Computed values

HSE06 run on Ga2PdRuTi2 [P-6m2], under 12 GPa finished: mean atomic volume = 13.9 Å3/atom
HSE06 run on CuAl2AsSe2 [I-4m2] finished: E_form = -0.74 eV/atom
r2SCAN run on AlBiLiO6Sc [R3], uniaxial strain ε = -1.5% along [1-100] finished: length of lattice vector c = 13.88 angstrom, ρ_calc = 5.854 g/cc, average nearest-neighbor distance = 1.963 angstrom, min. Al–1NN distance = 1.900 angstrom, distance from Al to its farthest first-shell neighbor = 1.969 angstrom, average transverse strain = 0.421 %
PBEsol run on BrH4ILiNaO2 [Pm] finished: mean atomic volume = 15.3 Å3/atom
r2SCAN run on LaInSi2 [P-3m1] finished: cell length a = 4.317 angstrom, length of lattice vector c = 11.78 angstrom, ρ_calc = 5.412 g/cc, average nearest-neighbor distance = 2.728 angstrom, average distance between Si and its 3 nearest neighbours = 2.560 angstrom
HSE06 run on Ga2MgSrZn [I-4m2], -0.75% equibiaxial strain in (110) finished: wavenumber of the lowest-lying optical phonon at the Brillouin zone centre (negative if imaginary) = 91.82 cm^-1
MACE-MPA-0+D3(BJ) (machine-learned potential) run on S4Se2Sn2Zr [P3m1], uniaxial strain ε = +1.5% along [11-20] (remark: without LO-TO splitting) finished: maximum zone-center phonon frequency (no LO-TO splitting) = 332 cm^-1
GFN1-xTB (tight binding) run on rhombohedral boron nitride, under 4.5 GPa finished: calculated minimum direct band gap = 4.114 eV; vs experiment: BN (hexagonal layered, P63/mmc): smallest direct gap = 6.36 eV (film, 300 K, photocurrent excitation spectroscopy)